Calculated properties

Task: estimate the evGW0@r²SCAN result for BeMg₃Se₄ [I4̄2m, No. 121].
Answer: computed band gap 4.6 eV

Q: What does HSE06 give for GeO₂ [Pna2₁, No. 33] (+0.5% uniaxial strain along [100])?
A: The volume is 16 Å³/atom.
When unstrained GeO2 (P42/mnm) is measured, the volume is 9.26 Å³/atom (diffraction).

Q: What does PBEsol give for Ga₂AsN [Cm, No. 8]?
A: The volume is 16 Å³/atom.

Task: estimate the r²SCAN+rVV10 result for Ti₂Co₂Ag [Immm, No. 71].
Answer: density of states within about 0.2 eV of the Fermi level 0.602 states/eV per atom, spin polarisation near the Fermi level 5.02 % and largest spin moment on one atom 1.025 μB

Q: What does PBE0 give for rock-salt AlN (+0.8% uniaxial strain along [111])?
A: The computed smallest direct gap is 7.872 eV.
In the lab, AlN (F-43m) shows a smallest direct gap of 5.93 eV (film, spectroscopic ellipsometry).

Task: estimate the GFN1-xTB (tight binding) result for ordered AlP₀.₅As₀.₅ [P4̄m2, No. 115] (+2.4% uniaxial strain along [001], other dimensions held).
Answer: energy relative to the unstrained cell 3.705 meV/atom and uniaxial stress, positive in tension 2.272 GPa

Q: What does MACE-MPA-0 (machine-learned potential) give for ordered CdSe₀.₆Te₀.₄ [R3m, No. 160] (+1.5% uniaxial strain along [0001], other dimensions held)?
A: The lowest optical phonon at the zone centre (negative if imaginary) is 22.13 cm⁻¹.

Q: What does r2SCAN give for Ag₁₀CoNi [I4/mmm, No. 139]?
A: The density of states within about 0.4 eV of the Fermi level is 0.392 states/eV per atom, the spin polarisation near the Fermi level is -25.62 % and the largest spin moment on one atom is 1.996 μB.